Simulation summary

compound	symmetry	system	functional	remark	result	experimental value
FeSiO3	Pbca	-	r2SCAN+U+rVV10	-	G-modulus 57 GPa; elastic modulus 146 GPa	shear modulus = 52 GPa (295 K, Voigt-Reuss-Hill average of measured elastic constants)
BaCa3TiAs4	P-43n	(110) surface	r²SCAN	-	surface energy σ 1.12 J/m2	-
Mn2Te2Se	#63	-	r2SCAN+rVV10	-	calculated band-gap energy 0.00 eV	-
ZnVC	#12	-	r²SCAN	-	ρ_calc 6.47 g cm⁻³; formation energy with respect to competing phases 74 meV atom⁻¹; energy of cohesion 4.92 eV atom⁻¹; density of states at the Fermi level 0.41 per eV per atom	-
MgB12H9	Cm	-	HSE06	-	calculated direct band gap 3.65 eV	-
CoZn2Sn	P42/mnm	-	r2SCAN+rVV10	-	enthalpy of formation 0.08 eV atom⁻¹	-
TiK2Rb2SiF12	#166	-	r²SCAN	-	atomic volume 16.0 A^3/atom	-
CoV2Hf	#31	-	r²SCAN	the magnetic order is undecided	magnetic moment 0.11 Bohr magnetons per atom	-
NaRbO	#129	-	r²SCAN	-	ρ_calc 3.88 g cm⁻³; formation energy with respect to competing phases -6 meV atom⁻¹; energy of cohesion 2.77 eV atom⁻¹	-
In2B3	Fm-3	-	r²SCAN	-	magnetic moment 0.00 Bohr magnetons per atom	-
RuFe2Mn (001) surface	#123	-	r²SCAN	-	surface energy σ 2.48 J/m2	-
AlGe	R-3m	-	r²SCAN	-	ρ_calc 3.47 g cm⁻³; energy of cohesion 3.48 eV atom⁻¹; density of states at the Fermi level 0.353 per eV per atom	-
Co3In2P4	Pm	-	PET-OMat, harmonic, on a structure that the potential relaxed and DFT didn't	-	minimum optical mode frequency at Γ from a machine-learning force field (MLFF, imaginary modes negative) -16 cm-1; highest Γ-point phonon frequency without LO-TO splitting (machine-learning potential) 455 cm-1; lowest vibrational wavenumber among modes that double the unit cell (machine-learned force field, negative when imaginary) -164 cm-1; largest imaginary phonon frequency from a machine-learning potential (given as negative, 0 if none) -164 cm-1; upper limit of the phonon spectrum predicted by an ML potential 457 cm-1	-
Ga2Se	#147	-	r2SCAN+rVV10	-	atomic volume 22.9 A^3/atom	-
Ti2CdSe4	#227	double counting: fixed, bands: pbesol, kelvin: 600	PBEsol+DMFT at 600 K with a fixed double counting	-	magnetic-ion share of the DMFT DOS at the gap edge where that share is smaller (0 if gapless or if a wide band sets the gap) 0.00 %	-
ordered Th7Hf3.5Ti0.5O22	#1	-	r²SCAN	-	calculated band-gap energy 3.84 eV	-
Be2B2O5	#46	-	r²SCAN	-	enthalpy of formation -2.75 eV atom⁻¹	-
Al3Si	#11	spin-unpolarized	r²SCAN	-	enthalpy of formation 0.08 eV atom⁻¹	-
MnSc2HfSe6	P31c	-	r2SCAN+rVV10	-	ρ_calc 5.60 g cm⁻³; formation energy with respect to competing phases 9 meV atom⁻¹; energy of cohesion 5.11 eV atom⁻¹	-
ZnCoZr3	#63	-	r²SCAN	-	enthalpy of formation -0.13 eV atom⁻¹	-
NaAlO2	Pna21	(100) surface	r2SCAN+rVV10	-	surface energy σ 1.52 J/m2	-
NiTaN2	R-3m	-	r²SCAN	-	atomic volume 12.3 A^3/atom	-
GaZn2MgN3	#160	-	AFQMC on the volume (with the RPA's size correction and r2SCAN's curve)	-	bulk modulus K calculated with AFQMC 153 GPa; volume from auxiliary-field quantum Monte Carlo 11.86 A^3/atom	-
SiB2O5	#36	-	r²SCAN	-	ρ_calc 3.23 g cm⁻³; formation energy with respect to competing phases 172 meV atom⁻¹; energy of cohesion 6.46 eV atom⁻¹	-
MgGeO3 perovskite	Pnma	-	r²SCAN	-	ρ_calc 4.99 g cm⁻³; formation energy with respect to competing phases 185 meV atom⁻¹; energy of cohesion 4.99 eV atom⁻¹	MgGeO3 (ilmenite, R-3): density = 4.97 g/cm³
CoO	#225	-	r2SCAN+U	-	saturation magnetisation μ_0M_s 0.00 T; ferromagnetic stabilization energy relative to the lowest competing magnetic order -63 meV per magnetic atom	-
Al13Mn2	#2	-	r²SCAN	-	atomic volume 15.6 A^3/atom	-
MnCoYO5	#15	-	r2SCAN+U	-	atomic volume 11.1 A^3/atom	-
Co12Pr2P7	#174	-	r²SCAN	-	atomic volume 12.4 A^3/atom	-
Ta5N3	#4	-	r²SCAN	-	magnetic moment 0.00 Bohr magnetons per atom	-
V2Nb3Ge	#131	-	r²SCAN	-	atomic volume 16.1 A^3/atom	-
Cr2SnSe5	Fddd	-	r2SCAN+rVV10	-	largest local moment 2.95 μB; saturation magnetisation μ_0M_s 0.00 T; ferromagnetic stabilization energy relative to the lowest competing magnetic order -6.6 meV per magnetic atom	-